## K2ZnGeSe4 [P4/nbm]
SevenNet-0 (machine-learned potential) results
elastic constant C44: 5.79 GPa
Poisson's ratio (Hill): 0.312
longitudinal wave velocity of the polycrystalline aggregate: 2.723 km s⁻¹
transverse elastic wave velocity in the polycrystal: 1.425 km s⁻¹
ΘD (elastic): 156.8 K

## Mn6Ga2C [Fm-3m]
DFT (PBEsol) results
formation energy from the elements: -0.11 eV per atom

## VSn2 [P6_422]
DFT (PBEsol) results
formation energy from the elements: 0.05 eV per atom

## BaPdPb3 [I4mm]
PET-OMat-S (machine-learned potential) results
volume per atom: 31.0 Å^3/atom

## WNi4 [I4/m], +2.4% uniaxial strain along [110], other dimensions held
DFT-LDA results
computed Eg: 0.00 eV

## wolframite-type NiMoO4 [P2/c], -3% biaxial strain in the (001) plane
DFT (PBEsol) results
highest spin magnetic moment among all atomic sites: 1.392 Bohr magnetons
energy difference ΔE with respect to the unstrained lattice: 17.40 meV per atom
⟨σ∥⟩ (tension positive): -9.065 GPa
experiment: unstrained NiMoO4 (C2/m): ordered moment 1.45 μB (for Ni, 1.5 K, neutron powder diffraction)

## ZrVPt2Se8 [P2/m]
r2SCAN+rVV10 results
net magnetization: 0.09 μ_B/atom

## RuPd2NiSi4 [Pm], +0.5% uniaxial strain along [010]
DFT (PBEsol) results
volume per atom: 13.5 Å^3/atom

## Cs3NbO2S2 [Imm2]
HSE06 hybrid DFT results
computed direct gap Eg,dir: 4.087 eV

## TaNi7 [Fm-3m], +3% uniaxial strain along [110], other dimensions held
r2SCAN-L results
electronic density of states near the Fermi level (within about 0.2 eV): 1.048 states/eV per atom

## L12 Pt3Ag [Pm-3m], +2.25% uniaxial strain along [111], other dimensions held
r2SCAN meta-GGA results
computed Eg: 0.00 eV

## Ru2O3 (ruthenium(III) oxide) [Cmcm]
PET-OMat-S (machine-learned potential) results
remark: without LO-TO splitting
highest-frequency Γ mode without LO–TO splitting: 604 cm^-1

## In4Co [Ibam], on the lattice of Mg4Co
HSE12 results
remark: doubtful
electronic density of states near the Fermi level (within about 0.2 eV): 0.298 states/eV per atom
spin polarization near the Fermi level: -3.95 %
highest spin magnetic moment among all atomic sites: 1.720 Bohr magnetons

## Mn13Fe3 [Amm2], +1.2% biaxial strain in the (100) plane
DFT (PBEsol) results
remark: doubtful
volume per atom: 10.7 Å^3/atom

## CoCu6Al7 [P2/m], -1.5% biaxial strain in the (001) plane
r2SCAN meta-GGA results
length of lattice vector a: 6.467 Å
unit cell dimension b: 2.853 Å
lattice constant c: 9.614 Å
calculated density: 5.981 g/cc
average nearest-neighbor distance: 2.503 Å
shortest center-to-vertex distance in the Cu coordination polyhedron: 2.523 Å

## Au2GaAsSe4 [I-4], on the lattice of Ag2GaAsSe4
HSE06 hybrid DFT results
average nearest-neighbor distance: 2.524 Å
mean distance d_avg of the 4 nearest atoms from the Au site: 2.639 Å

## RuCoCu2Al6 [P3m1]
AM05 results
electronic density of states near the Fermi level (within about 0.2 eV): 0.342 states/eV per atom

## HfCu2 [I4/mmm]
WC results
computed Eg: 0.00 eV

## AuCl3 (gold(III) chloride) [P2_1/c], +2.25% biaxial strain in the (001) plane
PET-MAD-S 1.6+D3(BJ) (machine-learned potential) results
volume per atom: 26.1 Å^3/atom
experiment: unstrained AuCl3 (P21/c): volume 26.81 Å³/atom (diffraction)

## Fe3TlCd2 [P4/mmm]
DFT (PBEsol) results
lowest ω_opt(Γ) (< 0 if imaginary): 54.29 cm^-1

## Y3CoZn2 [P4/mmm], at 3 GPa
DFT (PBEsol) results
remark: doubtful: the average over energy may be far from the value at the Fermi level itself, and can even change the other way
electronic density of states near the Fermi level (within about 0.2 eV): 0.779 states/eV per atom

## Mg2Hg3SeSTe3 [C222_1]
TASK results
average electron effective mass: 0.15 m_0

## InAl5P2As4 [P3m1], -1% biaxial strain in the (0001) plane
r2SCAN meta-GGA results
harmonic average of the effective mass of holes over crystal directions: 0.311 m_0
median of the energy distribution of optical transitions: 4.899 eV
energy difference ΔE with respect to the unstrained lattice: 2.508 meV per atom
⟨σ∥⟩ (tension positive): -1.768 GPa

## PbTeWO6 [P3]
r2SCAN meta-GGA results
incompressibility: 50 GPa